Computed values

* MgIrAgIn in P-42m, No. 111: GGA-PBEsol enthalpy of formation -0.20 eV atom⁻¹
* La3Pt7Pd2 in R-3m: GGA-PBEsol enthalpy of formation -0.91 eV atom⁻¹
* Ag3SCl2 in Immm, No. 71: vdW-DF-cx cell volume per atom 19.7 Å3/atom
* Ba2LaNbO6 in C2/m, No. 12: r²SCAN Debye characteristic temperature from elastic data 353.5 K
* FeOBr in P2/c: BEEF-vdW cell volume per atom 19.4 Å3/atom
* beta-O: PBEsol+D3 (remark: doubtful) electron effective mass 3.00 m₀
* TaNi3 in Pmmn: WC theoretical energy band gap 0.00 eV
* Nb2O5 in P-1, No. 2, at 16 GPa: HSE06+D3 longest O bond length in the first coordination shell 2.181 Å, volumetric change -22.83 %
* Y2Ga3 in Cmcm: r²SCAN enthalpy of formation -0.78 eV atom⁻¹
* 21R-SiC in R3m, No. 160, -3% uniaxial strain along [1-100], other dimensions held: PET-MAD-S 1.6 (machine-learned potential) strain-induced change in total energy 13.68 meV/atom, stress along the uniaxial loading direction (positive for tension) -14.43 GPa
* C6H5FN2S2 in P21/c, No. 14: r²SCAN (remark: doubtful) hole effective mass (harmonic mean over directions) 6.803 m₀
* In3AlN2As2 in Pmm2: OFR2 enthalpy of formation -0.18 eV atom⁻¹
* ordered HfCuGe0.5Si0.5Sb in P-4m2, No. 115: GGA-PBEsol enthalpy of formation -0.36 eV atom⁻¹
* InGaZnO4 in R3m, -1.5% biaxial strain in the (11-20) plane: HSE theoretical energy band gap 3.01 eV; vs experiment: unstrained InGaZnO4 (R-3m): band gap 3.5 eV (single crystal)
* Be8ZrTa3 in Fmmm, No. 69: GGA-PBEsol (remark: without LO-TO splitting) ω_max(Γ) 718 cm⁻¹
* Ba3Mn2FeO9 in P3m1: MACE-MPA-0 (machine-learned potential) (remark: doubtful; without LO-TO splitting) ω_max(Γ) 404 cm⁻¹
* HfSnSe4 in P-3m1, +2% biaxial strain in the (0001) plane: r2SCAN+rVV10 cell volume per atom 26.5 Å3/atom
* Ca2ScAgS4 in P2/m, -1.2% uniaxial strain along [100]: GGA-PBEsol (remark: doubtful) electron effective mass 0.54 m₀
* orthorhombic Sb2S3, -0.75% uniaxial strain along [001]: r2SCAN+D3(BJ) cell volume per atom 24.4 Å3/atom; vs experiment: unstrained Sb2S3 (Pnma): volume 24.16 Å³/atom (diffraction)
* ZnSnGePAs in P1, No. 1, -1% biaxial strain in the (001) plane: PET-OMAD-S (machine-learned potential) strain-induced change in total energy 1.568 meV/atom, mean biaxial stress (tension positive) -1.149 GPa
* Ga4Al3As7 in R3: r²SCAN cell volume per atom 22.8 Å3/atom
* FeNi5 in P4/mmm, No. 123: EAM (force field) cell volume per atom 10.7 Å3/atom
* In2Ga2P2AsSb in C2: r²SCAN a-axis lattice constant 8.300 Å, unit cell dimension b 11.82 Å, lattice constant c 5.879 Å, ρ 5.094 g/cm^3, mean NN distance 2.478 Å, ∠(a, c) of the conventional cell 134.8 degrees
* Ge7C in P-43m, No. 215, +0.8% biaxial strain in the (111) plane: r²SCAN a-axis lattice constant 5.432 Å, ρ 5.394 g/cm^3, mean NN distance 2.238 Å, shortest center-to-vertex distance in the Ge coordination polyhedron 2.116 Å, longest Ge bond length in the first coordination shell 2.441 Å, ε_zz (z normal to the (111) plane) -0.323 %
* ZrPdNi2Si4 in Pm, No. 6: GGA-PBEsol ρ 6.455 g/cm^3, mean NN distance 2.356 Å, a-axis lattice constant 5.147 Å, unit cell dimension b 3.644 Å, lattice constant c 6.024 Å, ∠(a, c) of the conventional cell 103.3 degrees
* Na2PdS2 in Cmc21, No. 36: OFR2 theoretical minimum direct energy gap 1.467 eV
* NbSeSH in R3m, No. 160: TM theoretical energy band gap 1.57 eV
* Co7Au in Fm-3m, No. 225: EAM (force field) (remark: doubtful: the cell is unstable against strain in DFT) G_VRH 53.93 GPa, VRH Young's modulus 146.5 GPa, C11 208.0 GPa, C12 154.9 GPa, C44 86.37 GPa, ν_VRH 0.358
* Ru2AgCu5 in P3m1, No. 156, +3% uniaxial strain along [0001]: GGA-PBEsol cell volume per atom 12.9 Å3/atom
* C8H2F4S4 in C2/m, No. 12, at 4.5 GPa: r2SCAN+D4 theoretical energy band gap 1.80 eV
* CaAg6Sn2 in P4/mmm, No. 123: GGA-PBEsol D(E) averaged from about 0.2 eV below to about 0.2 eV above E_F 0.245 states/eV per atom
* CoMn2VO6 in P1, on the lattice of CoMn2NbO6: GGA-PBEsol net magnetization 0.20 Bohr magnetons per atom